First-principles data

At the TM level, Ag3NbSe2Te2 (space group Fmm2) (remark: doubtful) shows a harmonic average of the effective mass of holes over crystal directions of 0.551 m₀. According to HSE06, Zr2Mo2CrC5 (space group R3m) (-1% strain applied along the [0001] axis) (remark: doubtful: the average over energy may be far from the value at the Fermi level itself, and can even change the other way) has a density of electronic states g(E) within roughly 0.2 eV on either side of the Fermi level of 0.161 states/eV per atom. According to HSEsol, silver aluminum selenide (space group P-4m2) ((001)-plane biaxial strain: +3%) has a calculated electronic band gap of 1.54 eV. Measurements on unstrained AgAlSe2 (I-42d) find a band gap of 2.5 eV. At the rMS-RPBEl level, AuAgCl6 (space group P312) shows an average volume per atom of 26.2 A^3/atom. At the rev-vdW-DF2 level, Mn2IrNi3Ga2 (space group P-4m2) (remark: doubtful: it includes the strain energy of another functional's geometry) shows an E_form of -0.28 eV/atom. At the CAM-B3LYP level, CsLaPbF6 (space group P31c) (ordering with P3 symmetry, 100% of pairs unlike) shows a calculated electronic band gap of 9.81 eV. At the PET-OMat-S (machine-learned potential) level, CaTiIrAl (space group P4/nmm) ((110)-plane biaxial strain: -0.5%) shows an average volume per atom of 17.4 A^3/atom. At the r2SCAN level, CsHgScCl6 (space group P312) shows an average volume per atom of 34.2 A^3/atom. At the MACE-MPA-0 (machine-learned potential) level, Ca2AlGaSn2H2 (space group P3m1) shows a bulk modulus B of 43 GPa. At the HSE06 level, InScSe2 (space group C2/m) shows a calculated electronic band gap of 0.00 eV. According to PBEsol, YScAu2Si2 (space group P3m1) has an E_form of -0.87 eV/atom. According to r2SCAN, ScPb2TaO6 (space group P4/mmm) (P = 16 GPa) has an average volume per atom of 12.5 A^3/atom. At the HSE06 level, Ga6AlN2As5 (space group Cm) (-2.4% strain applied along the [010] axis) shows a calculated direct gap Eg,dir of 0.676 eV, an E_strain of 4.949 meV/atom and a longitudinal stress in uniaxial tension (+) or compression (−) of -3.497 GPa. According to PBEsol+DMFT, TiCl2 (space group Fmm2) (+1% biaxial strain in the (010) plane) has a largest lasting magnetic moment of any d shell in the paramagnetic regime of 0.000 μ_B and a largest instantaneous d-shell magnetic moment of 1.553 μ_B. According to SevenNet-l3i5 (machine-learned potential), TiCo6Al6 (space group Immm) (+1% biaxial strain in the (001) plane) has an average volume per atom of 13.0 A^3/atom. According to HSE06, Sc3Cu3SeS5 (space group P31m) has an effective mass of electrons of 0.82 m₀.